formula & symmetry & system & functional & volume [Å³ per atom] & measured \\
\hline
Ca4Ni4Al & C2/m & +1.5% biaxial strain in the (010) plane & DFT (PBEsol) & 20.2 & - \\
tetragonal AlCo8 & No. 139 & NSP calculation & DFT (PBEsol) & 10.2 & - \\
hexagonal CCaFO3Rb & No. 187 & - & r2SCAN meta-GGA & 15.0 & CCaFO3Rb (P-62m): volume 15.51 Å³/atom (293 K, diffraction) \\
β-SnSe & Cmcm & -3% biaxial strain in the (001) plane & rVV10 & 27.2 & unstrained SnSe (Fm-3m): volume 27.27 Å³/atom (diffraction) \\
monoclinic LaNa2S4Y & No. 10 & - & DFT (PBEsol) & 23.4 & - \\
CaTaNO2 & P4/mmm & - & DFT-LDA & 12.4 & - \\
InBr & Cmcm & -4.5% biaxial strain in the (010) plane & DFT-LDA & 27.8 & unstrained InBr (Cmcm): volume 32.67 Å³/atom (diffraction) \\
monoclinic Au2HfSe3 & No. 12 & - & PET-OMat-S (machine-learned potential) & 24.7 & - \\
triclinic Mo2W & No. 2 & P = 5 GPa & r2SCAN meta-GGA & 15.5 & - \\
orthorhombic C2Cl4N3P & No. 63 & - & PET-MAD-S 1.6+D3(BJ) (machine-learned potential) & 19.3 & - \\
CuC6F5 & Cmcm & - & PET-MAD-S 1.6+D3(BJ) (machine-learned potential) & 12.1 & - \\
tetragonal PPbPt5 & No. 123 & biaxially strained by -2.4% in the (110) plane & DFT (PBEsol) & 15.7 & - \\